WMn2Sn (Fm-3m): calculated and measured properties

### Lattice constant a
| source | value | notes |
|---|---|---|
| DFT-PBE | 6.093 Å | calculated |
| expt. | 6.317 Å | diffraction |

### Volume
| source | value | notes |
|---|---|---|
| PET-OMat-S (machine-learned potential) | 14.16 Å³/atom | calculated |
| DFT (LDA) | 13.41 Å³/atom | calculated |
| PET-MAD-S 1.6 (machine-learned potential) | 13.85 Å³/atom | calculated |
| DFT-r2SCAN | 13.95 Å³/atom | calculated |
| DFT-PBE | 14.13 Å³/atom | calculated |
| expt. | 15.75 Å³/atom | diffraction |